| Compound | Symmetry | Case | expt. | Method | Result |
|---|---|---|---|---|---|
| HfW2N | No. 129 | - | - | DFT-r2SCAN | lattice constant a 3.185 Å; lattice constant c 10.96 Å; density 16.74 g/cm³; mean distance to the nearest neighbour 2.336 Å; mean distance from Hf to its 5 nearest neighbours 2.267 Å |
| α-Ti | P63/mmc | - | - | vdW-DF3-opt1 | density of states within about 0.4 eV of the Fermi level 1.292 states/eV per atom |
| Ti4Mn3Rh | P4/mmm | - | - | OFR2 | formation energy -0.5 eV/atom |
| TiMoS2TeSe | P3m1 | 1 + 1 superlattice | - | DFT (LDA) | volume 20 Å³/atom |
| FeIr2Co | No. 123 | - | - | DFT-PBEsol | formation energy 0.0 eV/atom |
| Ba2Sr2Pt2AuZn | No. 187 | 2 + 2 superlattice | - | DFT-r2SCAN | formation energy -0.6 eV/atom |
| WRu3Al2 | No. 65 | - | - | DFT-PBEsol | volume 14 Å³/atom |
| Mg2Y3Al | P-3m1 | - | - | DFT (LDA) | density of states within about 0.4 eV of the Fermi level 0.893 states/eV per atom |
| In2SeSH2 | No. 1 | 1 + 1 superlattice | - | r²SCAN+D3(BJ) | formation energy -0.5 eV/atom |
| Ba2Mg4CoPt | Amm2 | 1 + 1 superlattice | - | mBEEF | density of states within about 0.4 eV of the Fermi level 0.562 states/eV per atom; spin polarisation near the Fermi level -5.60 %; largest spin moment on one atom 1.669 μB |
| delafossite AgAlO2 | No. 166 | - | optical gap = 3.6 eV (powder, diffuse reflectance) | HISS | theoretical band gap 3.7 eV |
| Ti6GeSb | No. 38 | 1 + 1 superlattice | - | DFT-HSE06 | density of states within about 0.4 eV of the Fermi level 0.619 states/eV per atom |
| PtPdFe3 | No. 107 | - | - | EAM (force field) | volume 12 Å³/atom |
| Cu3Au-type VIr3 | - | - | - | RPA@r²SCAN | formation energy -0.5 eV/atom |
| ordered CaZn0.5Cd0.5P | No. 10 | 2 + 2 superlattice | - | DFT-r2SCAN | theoretical band gap 1.1 eV |
| NpAlGa | No. 191 | 1 + 1 superlattice | - | DFT-HSE06 | density of states within about 0.4 eV of the Fermi level 0.495 states/eV per atom; spin polarisation near the Fermi level 17.52 %; largest spin moment on one atom 3.769 μB |
| La2TaNbO8 | Cm | 1 + 1 superlattice | - | MACE-MPA-0 (machine-learned potential) | volume 14 Å³/atom |
| Ni2Sn2Al | No. 164 | - | - | r²SCAN+rVV10 | volume 16 Å³/atom |
| Ni2TeS6 | No. 162 | - | - | DFT-HSE06 | theoretical band gap 0.0 eV |
| ZrScAl | No. 156 | 4 + 4 superlattice | - | DFT-PBEsol | density of states within about 0.4 eV of the Fermi level 1.077 states/eV per atom |
| LiNbFePb | No. 216 | - | - | LC-ωPBE | theoretical band gap 5.3 eV |
| Sc4Ir2CoNi | R-3m | 2 + 2 superlattice | - | DFT-HSE06 | volume 16 Å³/atom |
| Ti2Ta2Ru2Co3Ni3 | No. 160 | 1 + 1 superlattice | - | DFT-r2SCAN | density 10.77 g/cm³; mean distance to the nearest neighbour 2.501 Å; lattice constant a 4.722 Å; lattice constant c 24.26 Å; mean distance from Co to its 6 nearest neighbours 2.383 Å; mean distance from Ni to its 6 nearest neighbours 2.390 Å |
| Ti3Sn | No. 221 | - | - | DFT-PBEsol | density of states within about 0.4 eV of the Fermi level 1.470 states/eV per atom |
| SrNi2GaSi | P4/nmm | - | - | DFT-r2SCAN | density 5.987 g/cm³; mean distance to the nearest neighbour 2.547 Å; lattice constant a 4.138 Å; lattice constant c 9.811 Å; mean distance from Ni to its 4 nearest neighbours 2.407 Å |
| SrCaAg2As2 | P-3m1 | - | - | DFT-PBEsol | shear modulus (Hill average) 33.94 GPa; Young's modulus (Hill average) 85.47 GPa; elastic constant C11 140.1 GPa; elastic constant C12 60.25 GPa; elastic constant C13 28.50 GPa; elastic constant C33 67.06 GPa |
| UOTe | No. 129 | - | ordered moment = 2 μB (PbFCl type, for U) | DFT-HSE06 | largest spin moment on one atom 2.038 μB |
| BaCa2Zn2CdIn | No. 166 | 2 + 2 superlattice | - | PET-MAD-S 1.6 (machine-learned potential) | volume 30 Å³/atom |
| RuSiTe4 | No. 29 | 2 + 2 superlattice | - | DFT-r2SCAN | volume 25 Å³/atom |
| WCo | No. 51 | - | - | PET-OMat-S (machine-learned potential) | volume 13 Å³/atom |
| ordered Ga0.5Al0.25In0.25P0.25As0.75 | No. 6 | 3 + 3 superlattice | - | DFT-r2SCAN | hole mass (harmonic mean over directions) 0.196 m_e |
| K2AlRhSeS3 | No. 8 | 1 + 1 superlattice | - | PBEsol+DMFT | largest lasting moment of a d shell in the paramagnet 0.000 μB; largest instantaneous moment of a d shell 1.143 μB |